Calculated properties

La4Cr2Os4O19 (I222) by PBE+U => maximum local spin moment 2.830 μB
ReO3-type iron(III) fluoride (Pm-3m, cubic), -0.8% (001) biaxial strain by GGA-PBEsol => maximum local spin moment 3.885 μB, elastic strain energy 1.871 meV per atom, average in-plane stress (tensile positive) -2.355 GPa [lab value: unstrained FeF3 (pyrochlore, Fd-3m): ordered moment = 3.32 μB (for Fe, neutron diffraction)]
MnVSb2Br2 (Pm, monoclinic) by MS2 => maximum local spin moment 3.463 μB
chromium antimonate (Cmcm, orthorhombic) by HSE (remark: not the ground state) => maximum local spin moment 2.885 μB
LiLuCrO4 (P4/nmm, tetragonal) by PBE+U => maximum local spin moment 2.260 μB
VMoTe4 (P-6m2, hexagonal), lattice fixed to that of WMoTe4 by rev-vdW-DF2 => maximum local spin moment 0.867 μB
Mn2SSe (C2/m, monoclinic) by GGA-PBEsol => maximum local spin moment 4.043 μB
Eu2InAl3 (R-3m) by WC => maximum local spin moment 7.128 μB
PbFe2TiO6 (R3), on the lattice of BaFe2TiO6 by GGA-PBEsol => maximum local spin moment 3.683 μB
sodium ferrite (C2/m, monoclinic), +1.6% (100) biaxial strain by GGA-PBE => maximum local spin moment 3.832 μB, elastic strain energy 2.909 meV per atom, average in-plane stress (tensile positive) 3.081 GPa [lab value: unstrained NaFeO2 (β, Pna21): ordered moment = 4.2 μB (for Fe, 290 K)]
PrLiOS (P4/nmm, tetragonal) by r²SCAN => maximum local spin moment 1.842 μB
BiCr2SbO6 (R3) by r²SCAN => maximum local spin moment 2.880 μB
Na6Mn2O5 (P42/mnm) by PBE+U => maximum local spin moment 3.980 μB
RbCu2CoO3 (Pnma, orthorhombic) by r²SCAN => maximum local spin moment 2.810 μB
Ba2SbVO6 (P4/mmm, tetragonal) by HSE => maximum local spin moment 1.409 μB
Re2O4Cl5 (P1, triclinic), +1.5% biaxial strain parallel to (001), zero out-of-plane strain by r²SCAN => maximum local spin moment 0.783 μB
La3RuAl2O9 (P4/mmm) by LAK (remark: doubtful) => maximum local spin moment 0.745 μB
SrFePO5 (C2, monoclinic) by r²SCAN => maximum local spin moment 3.910 μB
Li2NaCrF6 (Fm-3m, cubic) by GGA-PBE => maximum local spin moment 2.795 μB
Ti3ReS8 (P-6m2, hexagonal) by r2SCAN+rVV10 => maximum local spin moment 0.393 μB
Tl3MnReO8 (Cm) by r²SCAN => maximum local spin moment 0.900 μB
Hf2TiVO8 (P2/m, monoclinic), strained +3% in shear between [001] and [010] by GGA-PBE => maximum local spin moment 0.998 μB, elastic strain energy 3.595 meV per atom, shear stress τ 3.309 GPa
spinel CdCr2S4 (Fd-3m) by GGA-PBE => maximum local spin moment 2.721 μB [lab value: ordered moment = 3 μB (normal cubic spinel, single crystal, for Cr, 2 K, SQUID magnetometry)]
La2Mn3Ag9 (C222, orthorhombic) by GGA-PBE => maximum local spin moment 4.080 μB